Hf3ZrN4 (Pm-3m) was studied in DFT-r2SCAN, where its Poisson's ratio (Hill average) equals 0.252, its longitudinal speed of sound in a polycrystal equals 6.474 km/s, its transverse speed of sound in a polycrystal equals 3.730 km/s and its elastic Debye temperature equals 544.3 K. Within DFT-PBE, lutetium hafnate pyrochlore is found to have a Poisson's ratio (Hill average) of 0.265, a longitudinal speed of sound in a polycrystal of 5.625 km/s, a transverse speed of sound in a polycrystal of 3.183 km/s and an elastic Debye temperature of 451.1 K. Within DFT-PBEsol, NaCu2 (Fd-3m) is found to have a Poisson's ratio (Hill average) of 0.273, a longitudinal speed of sound in a polycrystal of 4.652 km/s, a transverse speed of sound in a polycrystal of 2.601 km/s and an elastic Debye temperature of 349.0 K. zinc-blende GaN (F-43m) was studied in LAK, where its Poisson's ratio (Hill average) equals 0.278, its Vickers hardness (empirical estimate) equals 13.42 GPa, its longitudinal speed of sound in a polycrystal equals 7.005 km/s, its transverse speed of sound in a polycrystal equals 3.883 km/s and its elastic Debye temperature equals 565.7 K. Experimentally, GaN (F-43m) has a Knoop hardness of 1830 kgf/mm² (zincblende). Experimentally, GaN (P63mc) has a longitudinal speed of sound of 7.799 km/s (single crystal, average of measured single-crystal elastic constants), a transverse speed of sound of 4.44 km/s (from the single-crystal elastic constants) and a Debye temperature of 600 K (298 K). Experimentally, GaN (wurtzite, P63mc) has a Poisson's ratio of 0.23. YGa3 (Pm-3m) (on the lattice of YAl3) was studied in DFT-PBEsol, where its Poisson's ratio (Hill average) equals 0.254, its longitudinal speed of sound in a polycrystal equals 4.468 km/s, its transverse speed of sound in a polycrystal equals 2.566 km/s and its elastic Debye temperature equals 318.9 K. rock-salt barium selenide (Fm-3m) was studied in DFT-PBE, where its Poisson's ratio (Hill average) equals 0.253, its longitudinal speed of sound in a polycrystal equals 3.633 km/s, its transverse speed of sound in a polycrystal equals 2.088 km/s and its elastic Debye temperature equals 207.6 K. Within DFT-PBEsol, cubic PZO (Pm-3m) is found to have a Poisson's ratio (Hill average) of 0.291, a longitudinal speed of sound in a polycrystal of 5.880 km/s, a transverse speed of sound in a polycrystal of 3.190 km/s and an elastic Debye temperature of 437.3 K. Within DFT-PBE, HfNiPb (F-43m) is found to have a Poisson's ratio (Hill average) of 0.262, a longitudinal speed of sound in a polycrystal of 4.047 km/s, a transverse speed of sound in a polycrystal of 2.299 km/s and an elastic Debye temperature of 280.1 K. Within DFT (LDA), cubic CSi7 (P-43m) is found to have a Poisson's ratio (Hill average) of 0.224, a Vickers hardness (empirical estimate) of 11.71 GPa, a longitudinal speed of sound in a polycrystal of 9.179 km/s, a transverse speed of sound in a polycrystal of 5.476 km/s and an elastic Debye temperature of 705.3 K. Within PBEsol+D3(BJ), alpha-Sn (Fd-3m) is found to have a Poisson's ratio (Hill average) of 0.292, a Vickers hardness (empirical estimate) of 3.334 GPa, a longitudinal speed of sound in a polycrystal of 3.588 km/s, a transverse speed of sound in a polycrystal of 1.946 km/s and an elastic Debye temperature of 199.9 K. Experiment gives it a Debye temperature of 210 K (gray, calorimetric, low-temperature limit). Experiment gives Sn (I41/amd) a Poisson's ratio of 0.33 (293 K, annealed) and a transverse speed of sound of 1.7 km/s (isotropic). Experiment gives Sn (bct, I41/amd) a Vickers hardness of 5 kgf/mm², or 0.049 GPa (annealed). Experiment gives Sn (phase not stated) a longitudinal speed of sound of 3.32 km/s (plate (bulk) velocity). Within DFT-r2SCAN, rock-salt scandium mononitride is found to have a Poisson's ratio (Hill average) of 0.188, a longitudinal speed of sound in a polycrystal of 10.13 km/s, a transverse speed of sound in a polycrystal of 6.281 km/s and an elastic Debye temperature of 914.3 K. When ScN (Fm-3m) is measured, the Debye temperature is 721 K. cubic BiTaK2O6 (Fm-3m) was studied in DFT-r2SCAN, where its Poisson's ratio (Hill average) equals 0.225, its longitudinal speed of sound in a polycrystal equals 6.633 km/s, its transverse speed of sound in a polycrystal equals 3.954 km/s and its elastic Debye temperature equals 547.3 K.